Calculated properties

At the DFT (PBEsol) level, Rh4CuZnGa2 [P4/mmm] (P4/mmm chemical order, 100% hetero-pairs) shows a density of states within about 0.4 eV of the Fermi energy of 0.673 states/eV per atom.

According to revTPSS, AgSn [P4mm] has a mean atomic volume of 21 Å³/atom.

According to SevenNet-l3i5 (machine-learned potential), Ta3Ni4 [I4/mmm] (-1.6% biaxial strain in the (110) plane) has a mean atomic volume of 14 Å³/atom.

According to DFT-LDA, CSe2 [Pa-3] (remark: doubtful: it includes the strain energy of another functional's geometry) has an energy difference ΔE with respect to the R-3c phase of 682.3 meV atom⁻¹.

At the PBEsol+SOC level, LaZn2GeSb [P4/nmm] shows a calculated Eg of 0.0 eV.

At the BEEF-vdW level, H4ZnO2F2 [C2/m] shows a mean atomic volume of 9 Å³/atom.

According to DFT (PBEsol), Fe5Co2Pt [R3m] has a mean atomic volume of 12 Å³/atom.

At the r2SCAN meta-GGA level, Sc3BiTe2 [Immm] shows a mean atomic volume of 26 Å³/atom.

At the DD-r²SCANH level, GaAl4N5 [I4/m] (-4.5% uniaxial strain along [100], other dimensions held) shows a calculated Eg of 5.7 eV.

According to DFT (PBEsol), Ti5Zn3 [Cmmm] has a mean atomic volume of 15 Å³/atom.

According to HSE12s, PtAu [Pm-3m] has a density of states within about 0.2 eV of the Fermi energy of 0.522 states/eV per atom and an average Fermi velocity of 6.408 10⁵ m/s.

At the DFT-LDA level, LiRhS2 [R-3m] shows a mean atomic volume of 15 Å³/atom.

At the DFT (PBEsol) level, Ba3WO6 [Fm-3m] (P = 5 GPa) shows a calculated Eg of 2.6 eV.

At the PET-OMat-S (machine-learned potential) level, chalcopyrite AgAlSe2 (-0.8% strain applied along the [110] axis) shows an energy relative to the unstrained structure of 0.231 meV atom⁻¹ and a uniaxial stress σ (positive in tension) of -0.396 GPa.

According to MACE-MPA-0 (machine-learned potential), Pt2Ni3Ge4 [P3m1] has a mean atomic volume of 15 Å³/atom.

At the SevenNet-l3i5 (machine-learned potential) level, SrPdIn [Pnma] shows a mean atomic volume of 26 Å³/atom.

At the PET-OMat-S (machine-learned potential) level, Pb4CdS2Se3 [R3m] shows an elastic modulus C44 of 23.57 GPa, a Hill-averaged Poisson ratio of 0.347, a polycrystalline longitudinal elastic wave velocity vl of 3.095 km s⁻¹, an aggregate shear-wave velocity VS of 1.496 km s⁻¹ and a θD from the mean sound velocity of 166.0 K.

According to HSE06 hybrid DFT, MoPt3 [Pmmm] has a formation energy per atom of -0.3 eV per atom.

At the SevenNet-0+D3(BJ) (machine-learned potential) level, brannerite-type ZnV2O6 (+2% strain applied along the [001] axis) shows a mean atomic volume of 12 Å³/atom. When unstrained ZnV2O6 (C2) is measured, the volume is 11.07 Å³/atom (diffraction).

At the HSE06 hybrid DFT level, SnCo2SeS2 [C2/m] shows a density of states within about 0.4 eV of the Fermi energy of 0.175 states/eV per atom.

According to MACE-MPA-0 (machine-learned potential), PbFe2Cl6 [P-31m] has an elastic modulus C44 of 14.79 GPa, a Hill-averaged Poisson ratio of 0.333, a polycrystalline longitudinal elastic wave velocity vl of 3.742 km s⁻¹, an aggregate shear-wave velocity VS of 1.874 km s⁻¹ and a θD from the mean sound velocity of 213.3 K.

At the SCAN level, BaPbTi2O6 [Amm2] shows a calculated Eg of 2.6 eV.

According to MS2, rhombohedral perovskite BiAlO3 has a direction-averaged hole mass mh (harmonic mean) of 2.102 m0.

At the HSE06 hybrid DFT level, Co5Ni3Pt2 [Amm2] (remark: doubtful: the cells may be in different spin or electronic states, so their differences needn't come from the stated change) shows a net magnetic moment μ of 1.3 Bohr magnetons per atom.